First-principles data

| compound | symmetry | system | measured | functional | remark | energy of formation [eV per atom] |
|---|---|---|---|---|---|---|
| SrPbO₂ | P4/mmm | - | - | r2SCAN | doubtful: it includes the strain energy of another functional's geometry | -2.1 |
| CuZn₄O₅ | Imm2 | - | - | PBEsol | - | -1.2 |
| CuMg₄As₃ | P6̄m2 | - | - | PBE+D3(BJ) | doubtful: it includes the strain energy of another functional's geometry | -0.2 |
| Nb₂MnFe | P4/mmm | - | - | PBE | - | -0.1 |
| SnGeO₄ | P4̄2₁m | - | - | MACE-MPA-0+D3(BJ) (machine-learned potential) | - | -1.9 |
| HfTiO₄ (hafnium titanate) | R3̄m | - | HfTiO4 (orthorhombic alpha-PbO2 type, disordered, Pbcn): formation enthalpy -2034 kJ/mol (powder, 298 K, oxide-melt solution calorimetry with tabulated oxide enthalpies) | PBE | - | -3.0 |
| NaClF₂ | R3̄m | - | - | PBEsol | - | -1.5 |
| HfZrSi₃ | Cc | - | - | PBE | - | -0.6 |
| Cu3F2Br4 | I4/mmm | - | - | PET-MAD-S 1.6 (machine-learned potential) | - | -0.8 |
| Nb₄AsP₃ | Cc | Cc order with 38% unlike pairs | - | PET-MAD-S 1.6 (machine-learned potential) | - | -1.0 |
| CuZn₇O₈ | Amm2 | - | - | MACE-MPA-0 (machine-learned potential) | - | -1.4 |
| ScZnTlC2 | P-4m2 | - | - | PBEsol | doubtful: it includes the strain energy of another functional's geometry | 0.7 |